Calculated properties

Calculations on TaW$_3$S$_2$Se$_6$ (P$\bar{6}$m2, no. 187) with LDA+SOC yield a density of states within about 0.4 eV of the Fermi energy of 0.183 states/eV per atom.
Calculations on the (010) facet of SbAlTe$_3$ (P2$_1$/m, no. 11) (thickness t = 8.1 Å) with DFT-HSE06 yield an electron affinity (EA) of 3.9 eV.
With DFT (LDA), we obtain for GaAlO$_3$ (Cm, no. 8) a calculated largest spacing between adjacent energy levels near the Fermi level of 2.968 eV and a calculated HOMO-LUMO gap of 2.968 eV. Experimentally, GaAlO3 (alloy, R-3c) has a band gap of 6.45 eV (film, XPS energy-loss onset).
Calculations on the (010) facet of Sc$_2$RuGeSi (C2/m, no. 12) (thickness t = 4.0 Å) with HISS (remark: doubtful: it includes the strain energy of another functional's geometry) yield an E$_{surf}$ of 2.1 J/m2.